First-principles data

Hf1 Se1 Te1 (C2/m), external pressure of 4 GPa by r2SCAN+D3(BJ) -> cell volume per atom 25 Å³/atom
delafossite silver indium oxide by LDA -> cell volume per atom 14 Å³/atom [measured: volume = 14.63 Å³/atom (diffraction)]
stannite-type copper cadmium tin selenide, [001] axis strained uniaxially by +1.5% by HSE06 -> cell volume per atom 25 Å³/atom [measured: unstrained Cu2CdSnSe4 (I-42m): volume = 24.26 Å³/atom (diffraction)]
IrCu3 (Pm-3m) by r2SCAN+rVV10 -> cell volume per atom 12 Å³/atom
scandium tantalate (I4$_{1}$/amd) by r²SCAN -> cell volume per atom 13 Å³/atom
silver(III) oxide (Fdd2), [001] axis strained uniaxially by +1.5% by r²SCAN -> cell volume per atom 13 Å³/atom [measured: unstrained Ag2O3 (Fdd2): volume = 12.36 Å³/atom (diffraction)]
Al1 Ga1 N2 (R$\bar{3}$m), [0001] axis strained uniaxially by +2.25% by GGA-PBEsol -> cell volume per atom 9 Å³/atom
Au1 Ba1 Ca1 Sb1 (F$\bar{4}$3m) by SevenNet-l3i5 (machine-learned potential) -> cell volume per atom 32 Å³/atom
As1 P1 Ta1 (P$\bar{1}$) by GGA-PBEsol -> cell volume per atom 17 Å³/atom
Br2 Se1 Sr2 (C2/m) by LDA -> cell volume per atom 32 Å³/atom
As1 N2 O2 Sb1 (P1) by r²SCAN -> cell volume per atom 17 Å³/atom
Pb3 S1 Sn1 Te3 (R3m) by HSE06 -> cell volume per atom 32 Å³/atom
Cd2 Mg1 Nd1 (Fm$\bar{3}$m) by PBEsol+U -> cell volume per atom 25 Å³/atom
Ir4 N1 (Pm$\bar{3}$m) by mBEEF -> cell volume per atom 13 Å³/atom
Nb1 Ta2 W2 (C2/m) by PET-MAD-S 1.6 (machine-learned potential) -> cell volume per atom 17 Å³/atom
Ca1 Sc2 Se4 (I422) by PET-OMAD-S (machine-learned potential) -> cell volume per atom 26 Å³/atom
La4 Ni1 Pt3 Si4 (C2) by MACE-MPA-0 (machine-learned potential) -> cell volume per atom 22 Å³/atom
MgHgTe2 (P-4m2), -0.5% biaxial strain in the (001) plane by B3LYP+SOC -> cell volume per atom 36 Å³/atom
Al1 Hf1 Ni6 (P4/mmm) by HSE06 -> cell volume per atom 12 Å³/atom
B1 cadmium oxide by revTPSS -> cell volume per atom 13 Å³/atom [measured: volume = 12.94 Å³/atom (diffraction)]
As1 Sc2 Se1 (P4/mmm) by r²SCAN -> cell volume per atom 20 Å³/atom
Cu1 Lu1 O2 (R$\bar{3}$m), (10$\bar{1}$0)-plane biaxial strain: +2% by GGA-PBEsol -> cell volume per atom 15 Å³/atom
K2NiF4-type Rb$_{2}$MgF$_{4}$ (I4/mmm), [100] axis strained uniaxially by +2% by GGA-PBEsol -> cell volume per atom 16 Å³/atom
As2 Ta1 Zr1 (P$\bar{6}$m2) by PET-OMat-S (machine-learned potential) -> cell volume per atom 19 Å³/atom